DFT results

According to r2SCAN, Zr3GeO8 (space group P4/mmm, no. 123) (at a pressure of 4.5 GPa) has a theoretical direct band gap of 0.870 eV.

According to B3LYP, In2PAs (space group P-4m2, no. 115) has a theoretical direct band gap of 1.085 eV.

At the PBE level, Sc2InGaN4 (space group Pmm2, no. 25) (+1% equibiaxial strain in (001)) shows a theoretical direct band gap of 1.717 eV.

According to HSE06@PBE, Ta2O5 (space group Cmmm, no. 65) (uniaxial strain ∥ [100]: +4.5%) has a theoretical direct band gap of 4.391 eV. Experiment gives unstrained Ta2O5 (Amm2) a band gap of 4.0 eV (powder, diffuse reflectance).

At the PBE0 level, cubic BaTiO3 (space group Pm-3m) (started as Pm-3m) shows a theoretical direct band gap of 3.964 eV. Experiment gives it a band gap of 3.41 eV (thermal gap from high-temperature equilibrium conductivity (above 600 C), conductivity minimum vs PO2).

According to LDA, GeSiN2O (space group P21, no. 4) (-2% equibiaxial strain in (100)) has a theoretical direct band gap of 4.204 eV.

According to revTPSS, Pb4SSe3 (space group P4/mmm) has a theoretical direct band gap of 0.302 eV.

At the PBE0 level, Na6LiCuS4 (space group C2/m) shows a theoretical direct band gap of 4.474 eV.